Calculated properties

[r²SCAN+rVV10] B3N2As (No. 119), under 7.5 GPa pressure: mean atomic volume = 8.0 Å³ per atom
[optB88-vdW] Be2Zn2TeSe3 (Pm), +1% biaxial strain in the (100) plane: E_strained − E_unstrained = 1.755 meV atom⁻¹, mean in-plane stress σ∥ (positive = tensile) = 1.313 GPa
[BLYP+D3] Zn3In3AsP2Te3 (Cm) (remark: doubtful: it includes the strain energy of another functional's geometry): formation enthalpy = -0.45 eV/atom
[mBEEF] gallium phosphide (No. 107): mean atomic volume = 17.9 Å³ per atom; vs expt.: GaP (F-43m): volume 20.24 Å³/atom (diffraction)
[PBEsol+D3(BJ)] Rb2AuCuTe2 (No. 12): electron band mass = 0.25 m0
[DFT-HSE06] scandium dioxide (No. 12), uniaxial strain ε = +3% along [100]: maximum distance from O to its first-shell neighbors = 2.163 Å, average lateral strain = -0.934 %
[DFT-PBEsol] Ta2AlC MAX phase (No. 194), -1.2% isotropic strain within the (10-10) plane: mean atomic volume = 13.9 Å³ per atom
[DFT-HSE06] magnesium silicide (No. 225), uniaxial strain ε = +2.4% along [001] (remark: without LO-TO splitting): ω_max(Γ) = 274 cm^-1; vs expt.: unstrained Mg2Si (Fm-3m): highest zone-centre phonon 267 cm⁻¹ (at 300 K)
[DFT-PBEsol] HfAgCuIn (No. 216): lowest Γ-point phonon frequency excluding acoustic modes (imaginary reported as negative) = 120.1 cm^-1, electronic mean free path at T = 300 K = 8.267 nm
[DFT-HSE06] Sr2Al7GaS14 (No. 1): calculated bandgap = 3.59 eV
[DFT (LDA)] rock-salt tin selenide (remark: doubtful; without LO-TO splitting): ω_max(Γ) = 43 cm^-1
[DFT-HSE06] Cs2ThPbSeS3 (No. 6): calculated minimum direct band gap = 2.752 eV, Hill shear modulus = 19.68 GPa, Hill-averaged Young's modulus = 49.83 GPa, VRH Poisson's ratio = 0.266, aggregate compressional wave velocity VP = 3.346 km/s, aggregate shear-wave velocity VS = 1.889 km/s
[PET-OMAD-S (machine-learned potential)] GaAlN2 (R-3m), at 9 GPa: lowest Γ-point phonon frequency excluding acoustic modes (imaginary reported as negative) = 146.4 cm^-1, average lattice thermal conductivity at 300 K = 18.11 W m⁻¹ K⁻¹, basal-plane (⊥ c) lattice thermal conductivity at T = 300 K = 19.89 W m⁻¹ K⁻¹, c-axis phonon thermal conductivity κph at T = 300 K = 14.55 W m⁻¹ K⁻¹, directionally averaged lattice thermal conductivity at 300 K without isotope scattering = 18.24 W m⁻¹ K⁻¹
[DFT-r2SCAN] MgS2 (Pnnm) (remark: without LO-TO splitting): ω_max(Γ) = 507 cm^-1
[HSE06+BSE] Sr2ZnO2ClBr (No. 107): binding energy of the lowest Q = 0 exciton = 0.612 eV, n(589 nm) with excitonic effects = 1.985
[DFT (LDA)] Ga2LuAlS6 (No. 146): formation enthalpy = -1.12 eV/atom
[HSE06+D3] sulfur dioxide (No. 19), [001]–[010] shear strain: +1.5% (remark: without LO-TO splitting): ω_max(Γ) = 1364 cm^-1; vs expt.: unstrained SO2 (Aea2): highest zone-centre phonon 1322 cm⁻¹ (infrared absorption)
[DFT-r2SCAN] Ba2IrCu (No. 160), under 0.5 GPa pressure: volumetric strain = -2.404 %
[PET-OMat-S (machine-learned potential)] TaAuPtNi (No. 119) (remark: without LO-TO splitting): ω_max(Γ) = 191 cm^-1
[DFT-PBEsol] CsRbSn2O3 (No. 166), under 3 GPa pressure: mean atomic volume = 22.1 Å³ per atom
[DFT-HSE06] Ba2SrCd2 (No. 164): lowest Γ-point phonon frequency excluding acoustic modes (imaginary reported as negative) = 52.24 cm^-1
[DFT (LDA)] KGaAsH (P3m1): electron band mass = 0.08 m0
[DFT-r2SCAN] CaNiZnSi2 (I-4m2): formation enthalpy = -0.49 eV/atom
[DFT-HSE06] In5AlSb6 (No. 156): formation enthalpy = -0.22 eV/atom
[DFT-r2SCAN] Cs2Cd2SSe2 (No. 12) (remark: without LO-TO splitting): ω_max(Γ) = 334 cm^-1
[DFT-r2SCAN] ScIrGa2 (No. 63): lattice constant a = 4.198 Å, b-axis lattice constant = 9.638 Å, lattice parameter c = 6.609 Å, calculated density = 9.357 g cm⁻³, mean distance to the closest neighbouring atom = 2.591 Å, shortest Ir–neighbor distance in the first coordination shell = 2.536 Å
[HSE06+D3(BJ)] Zr3TeSe5 (P31m) (remark: without LO-TO splitting): ω_max(Γ) = 264 cm^-1
[r²SCAN+SOC] Ba2SrCaSb2 (No. 115): mean atomic volume = 39.1 Å³ per atom
[DFT-r2SCAN] IrGe (No. 198): mean atomic volume = 14.5 Å³ per atom; vs expt.: IrGe (Pnma): volume 15.37 Å³/atom (diffraction)
[MACE-MPA-0 (machine-learned potential)] Ta3Pd2Zn (No. 99): stiffness matrix element C44 = 73.34 GPa, VRH Poisson's ratio = 0.380, aggregate compressional wave velocity VP = 4.110 km/s, aggregate shear-wave velocity VS = 1.808 km/s, θD from the mean sound velocity = 239.6 K
[LDA+SOC] Co3Al2Si (No. 123): magnetization M = 0.14 Bohr magnetons per atom
[HSE06+D3(BJ)] In2BiSbS2 (No. 8): calculated bandgap = 1.19 eV